Computed values

Calculations on CaZnGa₄ (P6̄m2) with PBE yield a net magnetization of 0.00 μB/atom. With r²SCAN, we obtain for NaVN₂ (P4/nmm) a net magnetization of 0.00 μB/atom. Calculations on Ti₂B₂C (R3̄m) with r²SCAN yield an e-ph-limited resistivity at room temperature, minimised over current direction of 6.39 μΩ cm, a resistivity anisotropy ρ_max/ρ_min of 1.05, an electrical resistivity due to phonon scattering at 77 K, calculated with Ziman's formula and the r2SCAN functional of 0.17 μΩ cm, a temperature coefficient of the phonon-limited resistivity at room temperature in r2SCAN of 0.564 % per K, a r2SCAN Drude scattering time τ at room temperature of 51.2 fs and an unscreened plasma frequency ω_p from the r²SCAN functional of 3.80 eV. With rev-vdW-DF2, we obtain for TlIrCl₆ (R3̄) a net magnetization of 0.00 μB/atom. With r2SCAN, for the best-conducting or the mean polarisation, we obtain for YZrSe₂ (R3̄m) an E_pl of the lowest plasmon mode (best-conducting or average polarization) of 3.19 eV. With r2SCAN+rVV10, we obtain for CsCd₄AsS₃ (P3m1) a net magnetization of 0.00 μB/atom. With r2SCAN+rVV10, we obtain for LiHfNSe (Pmmn) an ε(0) of 21.1. With HSE06, we obtain for Hg(SCN)₂ (C2/m) a theoretical minimum vertical gap between the valence and conduction bands of 3.63 eV. Calculations on Tc6RuRh (P-6m2) with PBEsol with the coupling to phonons yield a linear specific heat coefficient of 28.89 mJ/(mol K²). With r2SCAN+D4, we obtain for Hg₂SO₄ (P2/c) a theoretical energy gap of 2.45 eV. Calculations on K₄CdP₂ (R3̄m) with derived from G0W0@r2SCAN (with r2SCAN's spin-orbit coupling added) yield a theoretical G0W0+SOC band-gap mismatch relative to a target of 2.3 eV of 0.33 eV. With r²SCAN, we obtain for Ti₄Tc (Cmcm) a ρ of 5.88 g/cm3, a decomposition energy ΔE_d (compound minus competing phases) of 12 meV atom⁻¹, an atomization energy per atom of 5.25 eV/atom and an electronic density of states at the Fermi level N(E_F) of 1.04 per eV per atom. Calculations on Rh₂Sn₃ (P3̄m1) with r²SCAN yield a ρ of 9.53 g/cm3, a decomposition energy ΔE_d (compound minus competing phases) of 74 meV atom⁻¹, an atomization energy per atom of 4.50 eV/atom and an electronic density of states at the Fermi level N(E_F) of 0.43 per eV per atom. With r²SCAN, we obtain for AgRhS2 (R-3m) a net magnetization of 0.00 μB/atom. Calculations on Mg₂ZnF₆ (P321) with r2SCAN, harmonic yield a lowest zone-centre optical mode frequency calculated with r2SCAN (negative if imaginary) of 103 cm⁻¹, a highest zone-centre mode frequency from r²SCAN, neglecting LO–TO splitting of 540 cm⁻¹, a lowest cell-doubling phonon frequency (r2SCAN, negative if imaginary) of 75 cm⁻¹, a r²SCAN minimum phonon frequency (negative if imaginary, otherwise set to 0) of 0 cm⁻¹, a maximum phonon wavenumber at the r2SCAN level of 580 cm⁻¹ and an avg. phonon freq. (DFT, r2SCAN) of 302 cm⁻¹. Calculations on TaRu₃C (Pm3̄m) with PBEsol yield a ρ of 12.81 g/cm3 and an electronic density of states at the Fermi level N(E_F) of 0.66 per eV per atom. With PBEsol, harmonic, we obtain for TaBe₂B₂ (I4/mmm) a PBEsol frequency of the lowest zone-center optical mode (imaginary given as negative) of 339 cm⁻¹, a PBEsol maximum zone-center phonon frequency without the nonanalytic term of 829 cm⁻¹, a PBEsol frequency of the softest cell-doubling mode (negative values denote imaginary modes) of 111 cm⁻¹, a largest imaginary phonon frequency from PBEsol (shown as negative, 0 if none) of 0 cm⁻¹, an upper edge of the PBEsol phonon spectrum of 829 cm⁻¹ and a PBEsol mean phonon frequency ⟨ω⟩ of 480 cm⁻¹. With r²SCAN, we obtain for Nd₂Ni₃As₄ (C222) an E_form of -0.95 eV/atom. With r2SCAN's bands fitted to HSE06's (with spin-orbit coupling), we obtain for ordered GeTe₀.₅Se₀.₅ (P6₃mc) (temperature: 600, bands: hse06, carriers: holes, doping: 19) a band-gap energy of the bands employed, from HSE06 with spin-orbit coupling (SOC) of 0.36 eV. With r²SCAN, we obtain for YBiO2(TeO3) (Cm) a ρ of 6.85 g/cm3, a decomposition energy ΔE_d (compound minus competing phases) of 17 meV atom⁻¹ and an atomization energy per atom of 4.94 eV/atom. With r²SCAN, we obtain for rutile ReO₂ a V/N of 10.8 Å3/atom. In the lab, ReO2 (Pbcn) shows a volume of 10.41 Å³/atom (diffraction). With HSE06, we obtain for Tl₃MoO₄(HSeO₃)·2H₂O (P1) a theoretical energy gap of 4.24 eV. With r²SCAN, we obtain for Cs₂ZnF₄ (I4/mmm) a V/N of 18.9 Å3/atom. With BSE on r2SCAN, we obtain for Li2(OH)Cl (P4mm) a Li K-edge linear dichroism of 11.550 Mb and a BSE depth of the lowest-energy Li K-edge XAS peak below the CBM of 1.0 eV. With HSE06, we obtain for Nb₂O₂IBr₃ (P1) a theoretical minimum vertical gap between the valence and conduction bands of 1.92 eV. With r2SCAN+rVV10, we obtain for Zn₂(Se₂O₄)(SeO₃) (P1) an E_form of -1.05 eV/atom. Calculations on H3OF (Cc) with r2SCAN+rVV10 yield a decomposition energy ΔE_d (compound minus competing phases) of 28 meV atom⁻¹. With r²SCAN, we obtain for Sb₂Se₂S (P2₁/m) an E_form of -0.29 eV/atom. Calculations on SrTiN₂ (P4/nmm) with a calculation of effective masses (r2SCAN on HSE06's structure, without spin-orbit coupling) (remark: or more) yield an electron effective mass in the heaviest direction of 50 mₑ. With r2SCAN+rVV10, we obtain for CaCoSi (P4/nmm) a largest site-resolved magnetic moment of 0.86 μ_B, a magnetic polarization J of 0.00 T, an absolute value of the spin polarization at E_F of 0.0 % and an energetic preference for ferromagnetism over the lowest-lying alternative ordering of -25.9 meV per magnetic atom. Calculations on Al₂O₂Te (Cmc2₁) with HSE06 yield a theoretical minimum vertical gap between the valence and conduction bands of 1.62 eV. With r²SCAN, we obtain for Sr(N₃)₂ (R3̄m) an ε_inf of 2.74, a lowest optical phonon frequency at Γ of 84 cm⁻¹ and a maximum phonon frequency ω_max at Γ (with NAC) of 2281 cm⁻¹.